First-principles data

When eta-Sn4Au [Ccce, orthorhombic] is calculated with PBEsol, the volume is 24.8 Å³ per atom. In the lab, Sn4Au (Aea2) shows a volume of 24.84 Å³/atom (diffraction).
We ran LAK on half-Heusler CoTiSb and found that its volume is 17.3 Å³ per atom.
When Cs2GeCl3I3 [R3m, rhombohedral] (-0.75% strain applied along the [0001] axis) is calculated with PET-OMAD-S (machine-learned potential), the volume is 36.2 Å³ per atom.
We ran PBE+U on FeCdBO4 [Pnma, orthorhombic] and found that its volume is 11.0 Å³ per atom.
When Ti2TaZrSi4 [Pmm2, orthorhombic] (under 6 GPa) is calculated with PBEsol, the volume is 14.8 Å³ per atom.
We ran PBE on ordered Mg0.5Zn0.5O [P3m1, trigonal] (ordering with P3m1 symmetry, 25% of pairs unlike) and found that its volume is 12.3 Å³ per atom.
When HfZr3Ti2N6 [Cm] (-1% biaxial strain in the (001) plane) is calculated with PET-OMat-S (machine-learned potential), the volume is 11.1 Å³ per atom.
We ran PBE on Mn12LaBe [Fm-3c, cubic] and found that its volume is 12.3 Å³ per atom.
We ran PBE+D3(BJ) on ordered As2S1.5Te1.5 [Immm, orthorhombic] (under 2 GPa) and found that its volume is 21.8 Å³ per atom.
When NiPt2ZrGe4 [Pm, monoclinic] is calculated with PBEsol, the volume is 16.5 Å³ per atom.
We ran PET-OMat-S (machine-learned potential) on SnGaCo [I4mm, tetragonal] and found that its volume is 18.0 Å³ per atom.
We ran PET-OMat-S (machine-learned potential) on MoTiN [I-4m2, tetragonal] and found that its volume is 12.4 Å³ per atom.
We ran PBE on BaSi2O5 [C2/m, monoclinic] and found that its volume is 11.7 Å³ per atom. Measurements on BaSi2O5 (Pnma) find a volume of 15.05 Å³/atom (diffraction).
When Al2In2P3As [Amm2, orthorhombic] is calculated with PET-OMat-S (machine-learned potential), the volume is 24.1 Å³ per atom.
When AlFe2Mn [R-3m, rhombohedral] (under biaxial strain of -2% in the (11-20) plane) is calculated with SevenNet-l3i5+D3(BJ) (machine-learned potential), the volume is 10.8 Å³ per atom.
When SnSi5 [P3m1, trigonal] (under biaxial strain of +1.2% in the (0001) plane) is calculated with PBEsol, the volume is 22.6 Å³ per atom.
We ran PBE+U on Mn3CdRb4F12 [Cmmm, orthorhombic] and found that its volume is 16.6 Å³ per atom.
We ran PBE+D3(BJ) on W2Mo2S7Se [Cm] (-2.4% biaxial strain in the (100) plane) and found that its volume is 17.0 Å³ per atom.
When AsTe [Fm-3m] (+0.8% uniaxial strain along [111]) is calculated with PBE+D3, the volume is 26.0 Å³ per atom.
When AlBN2 [P3m1, trigonal] (under biaxial strain of +1% in the (0001) plane) is calculated with PBEsol, the volume is 8.3 Å³ per atom.
When PtPdTi2Si4 [Pm, monoclinic] is calculated with PBEsol, the volume is 15.2 Å³ per atom.
We ran PBE on Zr2N2O [P2_1/m, monoclinic] and found that its volume is 12.9 Å³ per atom.
When ordered Cd0.75Zn0.25S [P3m1, trigonal] is calculated with Stillinger-Weber (force field), the volume is 23.4 Å³ per atom.
We ran LDA on GaScTe3 [P3m1, trigonal] and found that its volume is 30.1 Å³ per atom.